Computed values

HSE06 hybrid DFT predicts that orthorhombic NaZnAs [Pnma] has a calculated minimum direct band gap of 1.05 eV, a ρ_calc of 4.62 g/cm^3 and an energy relative to competing phases of 11 meV/atom.
time-dependent r2SCAN gives La3Al5O12 garnet a TDDFT principal electron energy-loss peak position of 30.2 eV.
r2SCAN meta-GGA predicts that orthorhombic YZrNi2 [Amm2] has a calculated band gap of 0.0 eV.
r2SCAN+rVV10 gives the (102) tetragonal Ga4SnSb2Se surface [I-42m] an IP of 4.8 eV.
HSE06 hybrid DFT predicts that orthorhombic mercury(I) monofluorophosphate [Ibam] has a calculated band gap of 2.7 eV.
r2SCAN+rVV10 predicts that Zr5Sn4 [P63/mcm] has a heat of formation of -0.7 eV atom⁻¹.
r2SCAN meta-GGA predicts that monoclinic trivanadium tetrasulfide [C2/m] has an average volume per atom of 17 Å³/atom. As measured, it has a volume of 15.62 Å³/atom (diffraction).
r2SCAN meta-GGA predicts that triclinic Ga7AlO12 [P-1] has a r2SCAN phonon thermal conductivity in the a direction at 300 K from Boltzmann transport theory of 12.40 W/m-K, a b-axis κl at T = 300 K obtained by solving the BTE with the r²SCAN functional of 12.76 W/m-K, a lattice thermal conductivity along the c axis at 300 K (BTE, r2SCAN) of 14.37 W/m-K, a cutoff MFP giving half of the total lattice thermal conductivity at 300 K by the BTE with the r2SCAN meta-GGA of 107.1 nm, a directionally averaged lattice thermal conductivity κl at 300 K for a monoisotopic composition (Peierls–Boltzmann equation, r2SCAN) of 13.34 W/m-K and a 4-phonon to total scattering rate ratio for heat-carrying modes (phonon BTE, r2SCAN, 300 K) of 3.0 %.
r2SCAN meta-GGA predicts that rhombohedral Hf3TiN4 [R-3m] has an electron-phonon resistivity at 300 K of 23 micro-ohm cm.
HSE06 hybrid DFT gives tetragonal copper magnesium tin selenide [I-4] a calculated minimum direct band gap of 1.00 eV.
r2SCAN meta-GGA gives tetragonal BaGe2P2 [P42mc] a shear modulus of elasticity of 35 GPa and an E-modulus of 86 GPa.
DFT (PBEsol) predicts that hexagonal MgTi3 [P63/mmc] has an average volume per atom of 17 Å³/atom.
r2SCAN meta-GGA predicts that the (211) orthorhombic Nb6Si5 surface [Ibam] has a work function φ of 4.3 eV.
HSE06+D3 gives ilmenite-type TlSbO3 a heat of formation of -1.3 eV atom⁻¹.
r2SCAN meta-GGA gives orthorhombic SrPdIn2 [Cmcm] a 300 K resistivity of 8-nm-wide square nanowires from r2SCAN, corrected for spin-orbit interaction where applicable of 31.7 micro-ohm cm, an electron mean free time in the Drude model at 300 K of 11.9 fs, a phonon contribution to the resistivity at 77 K from Ziman's formula with the r2SCAN functional and any spin-orbit coupling (SOC) correction of 4.50 micro-ohm cm, an intraband plasma energy at the r2SCAN level of 4.38 eV, a phonon-limited TCR at 300 K (r2SCAN, including any SOC correction) of 0.344 % per K and a resistivity anisotropy ρ_max/ρ_min (r2SCAN, with any spin-orbit correction) of 1.73.
r2SCAN meta-GGA predicts that the (10-11) surface of HfMn6Sn6 [P6/mmm] has a surface energy of 0.9 J/m^2.